Simulation summary

We ran DFT (PBEsol) on wolframite-type GaTaO4 in P2/c and found that its calculated band gap is 3.46 eV. Experimentally, GaTaO4 (P2/c) has a band gap of 4.61 eV (powder, diffuse reflectance). We ran MACE-MPA-0 (machine-learned potential) on wurtzite indium(III) antimonide in P63mc (at a pressure of 0.5 GPa) and found that its atomic volume is 35.6 Å^3/atom. Experimentally, InSb (F-43m) at ambient pressure has a volume of 33.98 Å³/atom (diffraction). We ran DFT-LDA on Ag2ZnIn2S5 in P3m1 (remark: doubtful: it includes the strain energy of another functional's geometry) and found that its E_f is -0.35 eV/atom. We ran SevenNet-l3i5 (machine-learned potential) on MnCo3 in P4/mmm and found that its polycrystalline shear modulus in the Voigt-Reuss-Hill approximation is 109.8 GPa, its VRH Young's modulus is 305.7 GPa, its highest phonon frequency at q = 0 for the cell used in the calculation is 296.9 cm⁻¹, its isotropic Poisson ratio (VRH) is 0.392, its longitudinal wave speed cL in a polycrystal is 8.095 km/s and its transverse acoustic velocity vT in polycrystalline form is 3.409 km/s.